Simulation summary

RuAl2B6 (R-3m, #166) / optB88-vdW / DOS within ~0.2 eV of E_F: 0.451 states/eV per atom
BiCuSeO (P4/nmm, #129), (110) in-plane biaxial strain of -1% / DFT (PBEsol) / volume: 16.7 Å³ per atom
Sr2PbZrO6 (Fm-3m, #225) / SevenNet-0+D3(BJ) (machine-learned potential) / softest optical mode frequency at q = 0 (negative if unstable): -187.5 cm⁻¹
MoW2N3 (P-62c, #190) / DFT (PBEsol) / length of lattice vector a: 4.931 angstrom / unit cell dimension c: 5.721 angstrom / density ρ: 13.94 g/cc
Sc3LuN (Pm-3m, #221) / DFT (PBE) / DOS within ~0.2 eV of E_F: 1.641 states/eV per atom
AuSn2 (Pbca, #61), (001) in-plane biaxial strain of +1.5% / PET-MAD-S 1.6 (machine-learned potential) / volume: 25.1 Å³ per atom [expt.: unstrained AuSn2 (Pbca): volume 23.72 Å³/atom (diffraction)]
Mg3CdF8 (Amm2, #38) / SevenNet-l3i5 (machine-learned potential) / ΔE relative to the Pmmm configuration: -12.93 meV atom⁻¹
TaNbO5 (Pm, #6) / vdW-DF-C09 / calculated E_g: 1.56 eV
InAuSb2 (P-4m2, #115) / MACE-MPA-0 (machine-learned potential) / elastic constant C44: 11.72 GPa / Poisson's ratio (Hill): 0.418 / polycrystalline longitudinal sound velocity: 2.745 km/s / shear sound speed (polycrystalline): 1.028 km/s / Debye characteristic temperature from elastic data: 108.4 K
LaYAl2O6 (R32, #155) / DFT (PBE) (remark: doubtful: it includes the strain energy of another functional's geometry) / ΔE_f: -3.23 eV/atom
L10 FePt (P4/mmm), +1.5% biaxial strain in the (001) plane / optB88-vdW (remark: without LO-TO splitting) / highest Γ-point phonon frequency: 213 cm⁻¹
B2 MgAg / DFT (PBE) / volume: 18.5 Å³ per atom [expt.: volume 16.85 Å³/atom (diffraction)]
wurtzite InP (P6_3mc, #186), under uniaxial strain of +1.6% in the [1-100] direction, other dimensions fixed / HSE06@PBE / calculated smallest valence-to-conduction band gap at the same k-point: 1.299 eV [expt.: InP (P63mc): band gap 1.42 eV (nanostructure, 300 K, photoluminescence)]
InCu7O4 (C2/m), +2.25% biaxial strain in the (001) plane, other dimensions held / DFT (PBEsol) / mean nearest-neighbour (NN) spacing: 1.900 angstrom / shortest Cu nearest-neighbour distance: 1.822 angstrom / largest Cu–ligand distance in the first coordination shell: 1.870 angstrom
Mg4SnSiO8 (F-43m) / MACE-MPA-0 (machine-learned potential) / ΔE_f: -2.62 eV/atom
Sn3SiGe4 (Amm2, #38), ε_[001] = -0.8%, uniaxial / DFT (PBE) / largest Sn–ligand distance in the first coordination shell: 2.788 angstrom / strain averaged over the two transverse directions: 0.246 %